Computed values

Formula, Symmetry, Case, Theory, Result, experiment
YLuSi₂O₇, "C2, No. 5", -, MACE-MPA-0 (machine-learned potential), Hill shear modulus 63.67 GPa; Young's modulus E in the Hill approximation 166.1 GPa, -
LaGe2TaO8, I-4m2, -, SevenNet-l3i5 (machine-learned potential), Hill shear modulus 58.38 GPa; Young's modulus E in the Hill approximation 156.4 GPa; elastic stiffness constant C11 274.8 GPa; elastic stiffness constant C12 60.56 GPa; elastic stiffness constant C13 112.9 GPa; elastic stiffness constant C33 372.8 GPa, -
HgZnSSe, "Pmm2, No. 25", on the lattice of CdZnSSe, MACE-MPA-0 (machine-learned potential), Hill shear modulus 17.78 GPa; Young's modulus E in the Hill approximation 48.27 GPa; VRH Poisson's ratio 0.357; longitudinal sound velocity v_l (polycrystalline) 3.567 km s⁻¹; v_t (polycrystal) 1.680 km s⁻¹; θ_D from elastic constants 192.9 K, -
NaInS2, Pna21, -, SevenNet-l3i5 (machine-learned potential), Hill shear modulus 10.22 GPa; Young's modulus E in the Hill approximation 27.63 GPa; VRH Poisson's ratio 0.351; longitudinal sound velocity v_l (polycrystalline) 3.840 km s⁻¹; v_t (polycrystal) 1.839 km s⁻¹; θ_D from elastic constants 203.4 K, -
Cd₄HgSe₅, "I4̄m2, No. 119", -, PET-MAD-S 1.6 (machine-learned potential), Hill shear modulus 14.58 GPa; Young's modulus E in the Hill approximation 39.70 GPa; elastic stiffness constant C11 71.71 GPa; elastic stiffness constant C12 29.52 GPa; elastic stiffness constant C13 42.20 GPa; elastic stiffness constant C33 58.18 GPa, -
La₃Ir₄Fe₄B₆, "Fmm2, No. 42", -, SevenNet-0 (machine-learned potential), Hill shear modulus 54.35 GPa; Young's modulus E in the Hill approximation 148.1 GPa; VRH Poisson's ratio 0.362; longitudinal sound velocity v_l (polycrystalline) 4.845 km s⁻¹; v_t (polycrystal) 2.252 km s⁻¹; θ_D from elastic constants 317.6 K, -
KMo₂AgC₂, "P6̄m2, No. 187", -, SevenNet-l3i5 (machine-learned potential), Hill shear modulus 36.53 GPa; Young's modulus E in the Hill approximation 97.10 GPa; elastic stiffness constant C11 160.0 GPa; elastic stiffness constant C12 87.73 GPa; elastic stiffness constant C13 48.11 GPa; elastic stiffness constant C33 167.8 GPa, -
zinc-blende boron phosphide, "F4̄3m, No. 216", -, PET-OMAD-S (machine-learned potential), Hill shear modulus 133.7 GPa; Young's modulus E in the Hill approximation 313.4 GPa; elastic stiffness constant C11 300.2 GPa; elastic stiffness constant C12 89.27 GPa; elastic stiffness constant C44 156.6 GPa; VRH Poisson's ratio 0.173, "shear modulus 136 GPa, Young's modulus 324 GPa, C11 315 GPa (zincblende), C12 100 GPa (293 K), C44 160 GPa (293 K), Poisson's ratio 0.19"
gallium phosphide, "Pa3̄, No. 205", -, PBE, Hill shear modulus 54.46 GPa; Young's modulus E in the Hill approximation 130.4 GPa; elastic stiffness constant C11 143.6 GPa; elastic stiffness constant C12 35.79 GPa; elastic stiffness constant C44 54.84 GPa, "GaP (F-43m): shear modulus 55.3 GPa (isotropic average of measured elastic constants), Young's modulus 140 GPa"
Al₂AsSb, "P4̄m2, No. 115", -, SevenNet-0+D3(BJ) (machine-learned potential), Hill shear modulus 22.07 GPa; Young's modulus E in the Hill approximation 59.23 GPa; elastic stiffness constant C11 94.34 GPa; elastic stiffness constant C12 37.33 GPa; elastic stiffness constant C13 52.80 GPa; elastic stiffness constant C33 88.67 GPa, -
TiWAl₆, "P4/mmm, No. 123", -, PET-OMat-S (machine-learned potential), Hill shear modulus 80.65 GPa; Young's modulus E in the Hill approximation 198.0 GPa; elastic stiffness constant C11 187.7 GPa; elastic stiffness constant C12 110.7 GPa; elastic stiffness constant C13 60.02 GPa; elastic stiffness constant C33 254.7 GPa, -
L10 PdPt, -, -, SevenNet-0 (machine-learned potential), Hill shear modulus 46.32 GPa; Young's modulus E in the Hill approximation 128.2 GPa; elastic stiffness constant C11 300.6 GPa; elastic stiffness constant C12 105.6 GPa; elastic stiffness constant C13 163.1 GPa; elastic stiffness constant C33 204.9 GPa, -
Cu₅S₄Te, "Cm, No. 8", -, PET-MAD-S 1.6 (machine-learned potential), Hill shear modulus 19.00 GPa; Young's modulus E in the Hill approximation 53.06 GPa; VRH Poisson's ratio 0.396; longitudinal sound velocity v_l (polycrystalline) 4.634 km s⁻¹; v_t (polycrystal) 1.922 km s⁻¹; θ_D from elastic constants 244.7 K, -
Sc₃GaC, "Pm3̄m, No. 221", -, PBE, Hill shear modulus 86.52 GPa; Young's modulus E in the Hill approximation 202.3 GPa; elastic stiffness constant C11 233.0 GPa; elastic stiffness constant C12 36.43 GPa; elastic stiffness constant C44 79.45 GPa; VRH Poisson's ratio 0.169, -
Ba₃HfSn₂O₉, "P4/mmm, No. 123", -, MACE-MPA-0 (machine-learned potential), Hill shear modulus 86.94 GPa; Young's modulus E in the Hill approximation 216.4 GPa; VRH Poisson's ratio 0.244; longitudinal sound velocity v_l (polycrystalline) 5.929 km s⁻¹; v_t (polycrystal) 3.449 km s⁻¹; θ_D from elastic constants 464.8 K, -
Cs₂FBr, "P4/mbm, No. 127", -, SevenNet-0 (machine-learned potential), Hill shear modulus 6.57 GPa; Young's modulus E in the Hill approximation 17.04 GPa; elastic stiffness constant C11 20.28 GPa; elastic stiffness constant C12 10.28 GPa; elastic stiffness constant C13 8.22 GPa; elastic stiffness constant C33 34.23 GPa, -